Simulation summary

Measurements on Mg0.5Zn0.5O (alloy, P63mc) find a band gap of 4.5 eV (film). According to AM05, ordered Mg0.5Zn0.5O (space group P3m1) ((0001)-plane biaxial strain: -1.2%) has a calculated smallest direct gap of 1.483 eV.
At the mBJ level, sodium chromite (NaCrO2) (space group C2/m) ((001)-plane biaxial strain: -3%) (remark: doubtful) shows a mean electron mass of 2.03 m_e.
At the GGA-PBEsol level, Na2Be3S4 (space group P-6m2) shows a lowest optical phonon at the zone centre (negative if imaginary) of 45.99 cm⁻¹, a mean electronic relative permittivity of 3.840, a long-wavelength refractive index (mean over directions) of 1.960 and a birefringence (extraordinary less ordinary index) of -0.335.
At the GGA-PBE level, NiCdSe2 (space group R3m) (under biaxial strain of +1.6% in the (0001) plane, other dimensions fixed) shows a mean distance to the nearest neighbour of 2.458 Å, a shortest distance from Ni to its first shell of neighbours of 2.370 Å and a longest distance from Ni to its first shell of neighbours of 2.441 Å.
At the GGA-PBE level, ZnMgGe2O6 (space group R3) shows a calculated band gap of 2.72 eV.
According to PBE+D3(BJ), ordered AlSe0.5S0.5 (space group P3m1) has a hole mass (harmonic mean over directions) of 0.519 m_e.
At the SevenNet-0 (machine-learned potential) level, NiPtAg2 (space group P3m1) shows a shear modulus (Hill average) of 35.20 GPa, a Young's modulus (Hill average) of 97.65 GPa, an elastic constant C11 of 237.1 GPa, an elastic constant C12 of 159.1 GPa, an elastic constant C13 of 90.29 GPa and an elastic constant C33 of 181.3 GPa.
According to LDA, a 2D slab of tungsten disulphide (WS2) (+1.5% in-plane biaxial strain) has an electron affinity of 4.24 eV.
At the GGA-PBEsol level, PdMn3 (space group Pm-3m) (remark: not the ground state) shows a net moment of 0.42 μB/atom.
According to PBE+D3(BJ), Mn5SbO12 (space group C2/m) has a lattice constant a of 5.099 Å, a lattice constant b of 8.831 Å, a lattice constant c of 9.228 Å, a density of 4.785 g/cm³, a mean distance to the nearest neighbour of 1.943 Å and a β of the conventional cell of 100.6 °.
According to PBE+U, NiCoNaF6 (space group P42nm) has a largest spin moment on one atom of 3.250 μB.
According to WC, TiSr2N2I2 (space group I4/mmm) has a calculated smallest direct gap of 0.501 eV.
At the GFN1-xTB (tight binding) level, In3PAs2 (space group P3m1) (under biaxial strain of +3% in the (0001) plane, other dimensions fixed) shows an energy relative to the unstrained cell of 18.63 meV/atom and a mean in-plane stress, positive in tension of 3.380 GPa.
At the revTPSS level, a 2D slab of MoHfS4 (+1.5% in-plane biaxial strain) shows a calculated band gap of 0.00 eV.
At the PBE+U level, FeCrSrO4 (space group Cmc21) shows a largest spin moment on one atom of 4.110 μB.
According to GGA-PBEsol, fluorite-type CuAl2 (space group Fm-3m) has a lowest optical phonon at the zone centre (negative if imaginary) of 263.8 cm⁻¹.